Computed values

Crystal & Symmetry & Case & Functional & Remark & Calculated band gap E_g [eV] & expt. \\
\hline
3R-CaSi2(10-11) slab & R-3m, rhombohedral & t_film = 16.1 Å & GGA-PBE & - & 0.00 & bulk CaSi2 (3-layer polytype, R-3m): band gap 0 eV (metallic, no gap) \\
Sc4AlN5(010) slab & Immm, orthorhombic & t_film = 4.4 Å & HSEsol & - & 1.84 & - \\
Ti4TaNbMoAl9 & Pmmm, orthorhombic & - & GGA-PBE & - & 0.00 & - \\
WSBr & F-43m, cubic & - & GGA-PBE & - & 0.91 & - \\
SiGe & R-3m & - & WC & - & 0.35 & Si0.5Ge0.5 (alloy, amorphous): optical gap 1.45 eV (film, hydrogenated a-Si,Ge:H, about 50 at.% Ge, glow discharge, Tauc plot) \\
MgZnSi2N4 & Pc, monoclinic & - & HSE & - & 5.03 & - \\
CuClBr & Cm, monoclinic & - & LDA & - & 0.00 & - \\
BN & P-6m2, hexagonal & nanosheet, 1L nanosheet & non-SCC DFTB+LJ (tight binding) & - & 3.94 & BN (P-6m2): optical gap 5.83 eV (film, 1 layer, UV-vis absorption) \\
Co2Al3 & C2/m, monoclinic & - & GGA-PBEsol & - & 0.00 & - \\
FeO & P42/mmc, tetragonal & - & r²SCAN & not the ground state & 0.00 & - \\
MnNiSe2 & R3m & - & LDA & - & 0.00 & - \\
CeTe & Pm-3m, cubic & - & HSE & - & 0.00 & - \\